1. TlInN2 (Cm, no. 8): AM05 volume per atom 16.5 A^3/atom
2. Ca4BiAs (I4mm, no. 107), at a pressure of 1 GPa: DFT (PBEsol) volume per atom 28.6 A^3/atom
3. TaCoCu (Cmcm, no. 63): DFT (PBEsol) volume per atom 12.7 A^3/atom
4. Bi2FeAlO6 (C2/m), at 2 GPa: PET-OMat-S (machine-learned potential) volume per atom 11.8 A^3/atom
5. MgZrTa2O8 (Cm, no. 8): PET-OMAD-S+D3(BJ) (machine-learned potential) volume per atom 12.2 A^3/atom
6. 3R-WS2 (R3m), -1% uniaxial strain along [0001]: r2SCAN+D3(BJ) volume per atom 17.8 A^3/atom; vs experiment: unstrained WS2 (R3m): volume 17.74 Å³/atom (diffraction)
7. SnSiO4 (Pc, no. 7), (001) plane strained biaxially by +3%: PET-OMAD-S (machine-learned potential) volume per atom 18.0 A^3/atom
8. GeSi5N8 (Pm): PET-MAD-S 1.6 (machine-learned potential) volume per atom 10.7 A^3/atom
9. HfZn2Al (P4/mmm, no. 123): DFT-LDA volume per atom 15.4 A^3/atom
10. WMo (R-3m, no. 166): DFT (PBEsol) volume per atom 15.5 A^3/atom
11. FeNbSe4 (P-6m2, no. 187), -0.75% [11-20] uniaxial strain: rev-vdW-DF2 volume per atom 20.2 A^3/atom
12. 4H-SiC (P63mc), started as P63mc: DFT (PBE) volume per atom 10.5 A^3/atom; vs experiment: SiC (R3m): volume 10.36 Å³/atom (diffraction)
13. GaAl2Sb3 (P3m1): LAK volume per atom 30.8 A^3/atom
14. AgGaSSe (P1, no. 1), P1 chemical order, 67% hetero-pairs: DFT (PBE) volume per atom 24.0 A^3/atom
15. chalcopyrite magnesium silicon nitride (I-42d, no. 122), (001) plane strained biaxially by -3.6%: r2SCAN+D4 volume per atom 10.2 A^3/atom
16. BeMg (P-6m2, no. 187), at a pressure of 8 GPa: CHGNet 0.3.0 (machine-learned potential) volume per atom 13.7 A^3/atom
17. Ba2HfSnTe6 (P-3m1), at 3 GPa: PET-OMAD-S (machine-learned potential) volume per atom 30.6 A^3/atom
18. GaAlSb2 (R3m, no. 160), (0001) plane strained biaxially by -2.4%: DFT (PBEsol) volume per atom 28.0 A^3/atom
19. CuPt-ordered GaAlAs2 (R3m, no. 160): SCAN volume per atom 22.8 A^3/atom
20. CdMgSSe (Cm, no. 8): PET-OMat-S (machine-learned potential) volume per atom 26.5 A^3/atom
21. CdO (P42/mnm): r2SCAN+D3(BJ)-ATM volume per atom 16.8 A^3/atom; vs experiment: CdO (Fm-3m): volume 12.95 Å³/atom (diffraction)
22. InGaAl2N4 (P-6m2, no. 187): PET-OMAD-S+D3(BJ) (machine-learned potential) volume per atom 11.3 A^3/atom
23. BaSn2Bi2 (P-3m1, no. 164): PET-OMat-S (machine-learned potential) volume per atom 38.9 A^3/atom
24. CoCu (Cmmm): EAM (force field) volume per atom 11.7 A^3/atom
25. W3MoB8 (P3m1, no. 156), -1.6% [0001] uniaxial strain: MACE-MPA-0 (machine-learned potential) volume per atom 9.2 A^3/atom
26. La5LuO9 (P3m1): r2SCAN meta-GGA volume per atom 15.9 A^3/atom
27. GeSi9 (R3m, no. 160): DFT-LDA volume per atom 20.0 A^3/atom
28. VFe2Al (Fm-3m, no. 225): DFT (PBE) volume per atom 11.6 A^3/atom
29. PbZnGeSe4 (I-4, no. 82): r2SCAN meta-GGA volume per atom 29.8 A^3/atom
30. Pb2TiTaO6 (P4/mmm, no. 123), +0.5% [100] uniaxial strain: SevenNet-l3i5 (machine-learned potential) volume per atom 13.3 A^3/atom
31. Lu2HfSiO7 (Cm, no. 8): DFT (PBE) volume per atom 14.4 A^3/atom
32. wurtzite beryllium selenide (P63mc, no. 186): DFT (PBE) volume per atom 17.4 A^3/atom